DFT results

Within SevenNet-0+D3(BJ) (machine-learned potential), Ba$_{2}$Sr$_{2}$P$_{2}$O [#139] (+1% (001) biaxial strain) (remark: without LO-TO splitting) is found to have an ω$_{max}$(Γ) of 282 cm-1.
ZrCuSn [#186] was studied in PBEsol (remark: without LO-TO splitting), where its ω$_{max}$(Γ) equals 218 cm-1.
EuMg$_{6}$In$_{2}$ [#123] was studied in HSE06 (remark: without LO-TO splitting), where its ω$_{max}$(Γ) equals 242 cm-1.
Within r2SCAN, Cu$_{5}$Ge [#65] (remark: without LO-TO splitting) is found to have an ω$_{max}$(Γ) of 233 cm-1.
Rb2SeF6 [Fm-3m] was studied in PBEsol (remark: without LO-TO splitting), where its ω$_{max}$(Γ) equals 527 cm-1.
ordered Cd$_{0.75}$Hg$_{0.25}$Se$_{0.5}$Te$_{0.5}$ [#156] was studied in PBEsol (remark: without LO-TO splitting), where its ω$_{max}$(Γ) equals 186 cm-1.
Within HSE06+D3, CdI2-type VI$_{2}$ (remark: without LO-TO splitting) is found to have an ω$_{max}$(Γ) of 212 cm-1.
Within r²SCAN+rVV10, ordered SnS$_{0.5}$Se$_{1.5}$ [#164] (keeping the Pt$_{2}$SSe$_{3}$ lattice) (remark: without LO-TO splitting) is found to have an ω$_{max}$(Γ) of 322 cm-1.
As4Te3 [R-3m] (at 1.5 GPa) was studied in LDA (remark: without LO-TO splitting), where its ω$_{max}$(Γ) equals 221 cm-1.
Al2In2N2PAs [Pmm2] was studied in MACE-MPA-0 (machine-learned potential) (remark: doubtful: it relaxed to a cell whose proportions differ from the given one's by over 8%; without LO-TO splitting), where its ω$_{max}$(Γ) equals 625 cm-1.
ordered Sn$_{0.5}$Ge$_{0.5}$ [#156] (biaxially strained by +1.5% in the (11$\bar{2}$0) plane, cell otherwise fixed) was studied in GFN1-xTB (tight binding) (remark: without LO-TO splitting), where its ω$_{max}$(Γ) equals 251 cm-1.
Pd$_{2}$AuZn$_{3}$ [#123] (under an applied pressure of 2.5 GPa) was studied in HISS (remark: without LO-TO splitting), where its ω$_{max}$(Γ) equals 207 cm-1.
ordered Mg$_{0.8}$Zn$_{0.2}$O [#166] (+1.6% (0001) biaxial strain) was studied in PBEsol (remark: without LO-TO splitting), where its ω$_{max}$(Γ) equals 646 cm-1.
CsKSbH [#156] was studied in r2SCAN (remark: without LO-TO splitting), where its ω$_{max}$(Γ) equals 1702 cm-1.
Br1 Ca2 I1 O1 [C2/m] was studied in SevenNet-l3i5 (machine-learned potential) (remark: without LO-TO splitting), where its ω$_{max}$(Γ) equals 498 cm-1.
PdSe$_{2}$ [#14] (+2% (001) biaxial strain) was studied in optB88-vdW (remark: without LO-TO splitting), where its ω$_{max}$(Γ) equals 232 cm-1. In experiments on unstrained PdSe2 (orthorhombic puckered pentagonal layered, Pbca), the highest zone-centre phonon is 271.5 cm⁻¹ (300 K, Raman).
Within vdW-DF-cx, HfCl$_{4}$ [#121] (remark: without LO-TO splitting) is found to have an ω$_{max}$(Γ) of 389 cm-1.
Within Hartree-Fock, ThTeF$_{2}$ [#59] (under uniaxial strain of -2.4% in the [001] direction, other dimensions fixed) (remark: without LO-TO splitting) is found to have an ω$_{max}$(Γ) of 395 cm-1.
Within PBEsol, Li4OBrI [I4mm] (remark: without LO-TO splitting) is found to have an ω$_{max}$(Γ) of 554 cm-1.
Mg3AuCu2 [P-3m1] was studied in PET-OMat-S (machine-learned potential) (remark: without LO-TO splitting), where its ω$_{max}$(Γ) equals 264 cm-1.
Within r2SCAN, Ca3YLu2Ni6 [Cmmm] (remark: without LO-TO splitting) is found to have an ω$_{max}$(Γ) of 212 cm-1.
Within PBEsol, CdTe [#136] (remark: without LO-TO splitting) is found to have an ω$_{max}$(Γ) of 162 cm-1. When CdTe (F-43m) is measured, the highest zone-centre phonon is 141 cm⁻¹ (Raman scattering).
Within PBEsol, Al6 Ir1 Ni1 Rh4 [I4/mmm] (remark: without LO-TO splitting) is found to have an ω$_{max}$(Γ) of 384 cm-1.
NbRuNiCu [#47] was studied in r2SCAN (remark: without LO-TO splitting), where its ω$_{max}$(Γ) equals 256 cm-1.